When a 2D sheet of ordered W₀.₅Mo₀.₅O₃ (under an in-plane biaxial strain of +0.8%) is calculated with hybrid DFT (HSE06), the calculated band gap is 2.89 eV. We ran PBEsol0 on Zn₃PbHg₂S₆ (space group No. 1) and found that its calculated band gap is 2.30 eV. We ran r2SCAN+rVV10 on NiOF₃ (space group No. 12) (-2.4% [010] uniaxial strain, lateral dimensions fixed) and found that its calculated band gap is 0.00 eV. We ran vdW-DF on ordered Mg₀.₂₅Hg₀.₇₅Te (space group No. 38) and found that its calculated band gap is 0.00 eV. When Ge₇S₅SeTe (space group No. 160) is calculated with hybrid DFT (HSE06), the calculated band gap is 0.50 eV. We ran r2SCAN0 on LiLuTe₂ (space group No. 166) and found that its calculated band gap is 2.61 eV. We ran hybrid DFT (HSE06) on Sn₂Hg₂ZnSe₅ (space group No. 119) and found that its calculated band gap is 0.88 eV. When CTe2 (space group P42/mnm) is calculated with DD-PBE0+SOC, the calculated band gap is 1.26 eV. When Sn₇S₆Se (space group No. 148) ((11-20) plane strained biaxially by +2.25%, remaining dimensions unchanged) is calculated with HSE03, the calculated band gap is 0.00 eV. We ran hybrid DFT (HSE06) on Sc₂RePt₃Si₄ (space group No. 115) (at the lattice parameters of Y₂RePt₃Si₄) and found that its calculated band gap is 0.00 eV. When unstrained ScVO4 (I41/amd) is measured, the optical gap is 3.49 eV (77 K, lowest band of the luminescence excitation spectrum). When zircon ScVO₄ (ε_[001] = -3.6%, uniaxial) is calculated with TPSS, the calculated band gap is 2.92 eV. When NiSi (Pnma) is measured, the band gap is 0 eV (metallic, no gap). We ran WC on MnP-type NiSi (space group No. 62) and found that its calculated band gap is 0.00 eV. When C26H8Br2F14N2O4 (space group P-1) (at 0.5 GPa) is calculated with PBE0, the calculated band gap is 3.25 eV. We ran HSE06+D3(BJ) on C₁₄H₁₆Cl₂N₂O₆ (space group No. 2) (under biaxial strain of +2.4% in the (100) plane) and found that its calculated band gap is 2.44 eV. Experiment gives unstrained Tl2GeSe3 (triclinic, P-1) a band gap of 1.7 eV. We ran DFT (r2SCAN) on Tl₂GeSe₃ (space group No. 2) (under biaxial strain of -1.5% in the (001) plane) and found that its calculated band gap is 1.30 eV. When LuCo₃CuC (space group No. 191) is calculated with TASK, the calculated band gap is 0.00 eV. When MgPd₆Ga (space group No. 123) is calculated with MN12-SX, the calculated band gap is 0.00 eV. We ran hybrid DFT (HSE06) on CdTa₂O₆ (space group No. 12) and found that its calculated band gap is 5.42 eV. In the lab, AlH3 (R-3c) at ambient pressure shows an optical gap of 3.72 eV (powder, UV-vis diffuse reflectance absorption edge). When α-AlH₃ (10 GPa) is calculated with HSE06@PBE, the calculated band gap is 3.92 eV. We ran TM on Ga₂B₂As₃Sb (space group No. 156) (under biaxial strain of +1% in the (10-10) plane) and found that its calculated band gap is 0.00 eV. When C₈H₂₀AuF₆N₄P (space group No. 12) (3 GPa) is calculated with rev-vdW-DF2, the calculated band gap is 3.31 eV. When BaCuPSe₄ (space group No. 82) (at the lattice parameters of BaCuPS₄) is calculated with TASK, the calculated band gap is 1.73 eV. In the lab, LiBr (rock salt, Fm-3m) shows a band gap of 7.6 eV (mostly low-temperature values). When wurtzite LiBr (space group P63mc) is calculated with GW (G₀W₀@PBE), the calculated band gap is 7.40 eV. We ran PBEsol+D3(BJ) on Mg2Hg4SSe5 (space group P3m1) (-3% biaxial strain in the (0001) plane) and found that its calculated band gap is 0.00 eV. When monoclinic SrBiO₃ (+1.5% shear, axes [100] and [010]) is calculated with B3LYP, the calculated band gap is 1.85 eV. We ran DFT (PBEsol) on V₈CrFe₃ (space group No. 12) and found that its calculated band gap is 0.00 eV. When Cs₄Pb₄I₃Cl₉ (space group No. 6) is calculated with mBEEF, the calculated band gap is 3.13 eV. When C₂₂H₁₂N₂O₂S (space group No. 2) (2 GPa) is calculated with DSH, the calculated band gap is 1.89 eV. We ran hybrid DFT (HSE06) on W₃Se₄Te₂ (space group No. 8) (4.5 GPa) and found that its calculated band gap is 0.00 eV. We ran DFT (PBEsol) on ordered Ti₀.₇₅Zr₀.₂₅Ru (space group No. 12) and found that its calculated band gap is 0.00 eV. We ran WC on Y₅CN₄ (space group No. 87) (at the lattice parameters of Sc₅CN₄) and found that its calculated band gap is 0.00 eV. When In3Ga2Bi5 (space group P4/mmm) is calculated with hybrid DFT (HSE06), the calculated band gap is 0.00 eV.